Computed values

## Ga2BiSbS4 (space group P2)
optB88-vdW results
mean density of states in a window of roughly ±0.4 eV centred on EF: 0.127 states/eV per atom

## Sr2CaRuO6 (space group I4/m)
DFT-r2SCAN results
mean density of states in a window of roughly ±0.4 eV centred on EF: 0.282 states/eV per atom
spin polarization near the Fermi level: 97.41 %
highest Γ-point phonon frequency of the simulation cell: 753.1 cm^-1
highest spin magnetic moment among all atomic sites: 1.207 μB

## WTi5C4Si2 (space group P3m1)
AM05 results
mean density of states in a window of roughly ±0.4 eV centred on EF: 0.311 states/eV per atom

## TiTaSi (space group I4/mmm)
optB86b-vdW results
mean density of states in a window of roughly ±0.4 eV centred on EF: 0.619 states/eV per atom

## VNi2 (space group Cmcm), constrained to the NbNi2 lattice
r2SCAN+rVV10 results
mean density of states in a window of roughly ±0.4 eV centred on EF: 0.830 states/eV per atom

## Ga2Al4N3As3 (space group Cm), uniaxial strain ε = +1.6% along [100]
DFT-r2SCAN results
mean density of states in a window of roughly ±0.4 eV centred on EF: 0.054 states/eV per atom

## cubic MnV2O4
DFT-r2SCAN results
remark: not the ground state
mean density of states in a window of roughly ±0.4 eV centred on EF: 0.569 states/eV per atom
spin polarization near the Fermi level: 99.27 %
highest spin magnetic moment among all atomic sites: 4.154 μB
expt.: ordered moment = 4.2 μB (for Mn, roughly, at 5 K, by neutron diffraction, on a powder)

## ordered Mg0.75Hg0.25Se (space group Pm-3m)
MS2 results
mean density of states in a window of roughly ±0.4 eV centred on EF: 0.108 states/eV per atom

## ordered Hf0.25Zr0.25Ti0.5TaGe (space group Amm2)
DFT-HSE06 results
mean density of states in a window of roughly ±0.4 eV centred on EF: 0.398 states/eV per atom
highest Γ-point phonon frequency of the simulation cell: 273.4 cm^-1

## HfZrTiMnAl3 (space group P3m1)
mBEEF results
remark: doubtful
mean density of states in a window of roughly ±0.4 eV centred on EF: 0.535 states/eV per atom
spin polarization near the Fermi level: 20.88 %
highest spin magnetic moment among all atomic sites: 3.465 μB
mixing enthalpy with respect to P6mm Hf2TiMnAl3 and P6mm Zr2TiMnAl3: 2.713 meV per atom

## TiNi3 (space group Fmmm)
r2SCAN+rVV10 results
mean density of states in a window of roughly ±0.4 eV centred on EF: 0.882 states/eV per atom

## ordered Co3Si0.5Ge0.5 (space group Fm-3m)
HSE12s results
mean density of states in a window of roughly ±0.4 eV centred on EF: 0.242 states/eV per atom
spin polarization near the Fermi level: 13.34 %
highest spin magnetic moment among all atomic sites: 1.791 μB
mixing enthalpy with respect to Pm-3m Co3Ge and Pm-3m Co3Si: 7.475 meV per atom

## ordered TaSe0.75S1.25 (space group P3m1)
r2SCAN+D3(BJ) results
mean density of states in a window of roughly ±0.4 eV centred on EF: 0.457 states/eV per atom

## Co8Al3C (space group P422)
rSCAN results
mean density of states in a window of roughly ±0.4 eV centred on EF: 0.692 states/eV per atom
spin polarization near the Fermi level: -66.18 %
highest spin magnetic moment among all atomic sites: 1.500 μB

## Ga2Al4N5P (space group P3m1), ε_biax = +0.75% in the (11-20) plane
DFT-HSE06 results
mean density of states in a window of roughly ±0.4 eV centred on EF: 0.032 states/eV per atom
energy difference ΔE with respect to the unstrained lattice: 1.325 meV per atom
average in-plane stress (σxx + σyy)/2 (tensile > 0): 2.458 GPa

## CaMg3La2 (space group P4/mmm)
WC results
mean density of states in a window of roughly ±0.4 eV centred on EF: 0.918 states/eV per atom